DFT results

Within MS0, Au5Nb (Cmmm, No. 65) (+1% (001) biaxial strain) is found to have an atomic volume of 17.0 Å³ per atom. PdF2-type cobaltous fluoride (spin-parallel state) was studied in r²SCAN-L, where its atomic volume equals 10.4 Å³ per atom. Experimentally, CoF2 (P42/mnm) has a volume of 11.69 Å³/atom (diffraction).